Nb2Mo4RhPt (space group Pmmm) by PET-OMat-S (machine-learned potential) (remark: without LO-TO splitting) => top zone-centre optical mode 326 1/cm
YGaO2S (space group P4mm) by optB88-vdW => mean atomic volume 16.0 Å^3/atom
ordered ZnGe0.5Si0.5N2 (space group Pm) by optB88-vdW => CBM effective mass 0.22 m_0
AgGe (space group Cmcm) by OFR2 => computed bandgap 0.00 eV
Zn2SrCl4F2 (space group C2/m) by PBEsol => enthalpy of formation -1.95 eV atom⁻¹
CB4Cl6O (space group R3m), at 3 GPa by r²SCAN+D3(BJ) => mean atomic volume 18.1 Å^3/atom; vs lab value: CB4Cl6O (R3m) at ambient pressure: volume = 22.69 Å³/atom (292 K, diffraction)
Ta2PtS4Se2 (space group C2/m) by r²SCAN+D3(BJ) => lowest zone-centre optic mode frequency (negative when imaginary) 59.87 1/cm
La3As2Bi (space group P-3m1), cell parameters taken from Y3As2Bi by PBEsol => mean nearest-neighbour (NN) spacing 2.921 angstrom, mean La-site bond distance (CN = 6) 2.956 angstrom
ordered Na0.5Li1.5BF5 (space group C2/m) by evGW0@r²SCAN => computed direct band gap 12.72 eV
MnAgO2 (space group C2/m), ε_biax = +2% in the (100) plane by LDA (remark: not the ground state) => net spin moment 0.98 μB/atom
LaAuSb (space group P63mc) by MACE-MPA-0 (machine-learned potential) => Voigt–Reuss–Hill shear modulus 24.80 GPa, isotropic Young's modulus in the Voigt–Reuss–Hill (VRH) scheme 64.01 GPa, C11 99.06 GPa, C12 48.26 GPa, C13 34.50 GPa, C33 54.75 GPa
Sn2SrTe3 (space group P-3m1) by rev-vdW-DF2 => bulk modulus K 40 GPa
ordered Zr0.5Ti0.5N (space group Pmmn) by r²SCAN+D3(BJ) => enthalpy of formation -1.97 eV atom⁻¹
NaLi2PBr6 (space group R-3) by PBEsol (remark: doubtful: two programs disagree under PBEsol) => CBM effective mass 0.81 m_0
NaAgSeTe2 (space group C2/c) by r2SCAN => highest Gamma-point phonon wavenumber of the calculated cell 186.0 1/cm
CdNaKS2 (space group P2/c), cell parameters taken from KAgCdS2 by HSE06 => computed direct band gap 2.576 eV
MoNa2O2S2 (space group C2/c) by HSE06 => calculated density 2.596 g cm⁻³, mean nearest-neighbour (NN) spacing 2.036 angstrom, unit cell dimension a 12.21 angstrom, lattice parameter b 6.809 angstrom, cell parameter along the c axis 9.023 angstrom, conventional unit-cell parameter β 125.7 °
NiRuW2 (space group P4/mmm) by PET-OMat-S (machine-learned potential) => mean atomic volume 14.2 Å^3/atom
RuTeSe (space group Pmn21) by PBEsol => lowest zone-centre optic mode frequency (negative when imaginary) 109.8 1/cm
ZrTe2S6 (space group C2/m), ε_biax = -1% in the (001) plane by HSE06+D3(BJ) (remark: without LO-TO splitting) => top zone-centre optical mode 330 1/cm
TaNbCo3Cu (space group R3m), +3% biaxial strain in the (0001) plane by SG4 => mean atomic volume 13.0 Å^3/atom
Al5Sb3Te3 (space group Pmm2) by r2SCAN => CBM effective mass 0.21 m_0
SnCaK2GeS4 (space group Cm) by PBEsol => calculated density 3.160 g cm⁻³, mean nearest-neighbour (NN) spacing 2.629 angstrom, unit cell dimension a 16.45 angstrom, lattice parameter b 3.907 angstrom, cell parameter along the c axis 8.070 angstrom, conventional unit-cell parameter β 117.5 °
Ru3Nb2 (space group I4/mmm) by PBEsol => mean atomic volume 15.3 Å^3/atom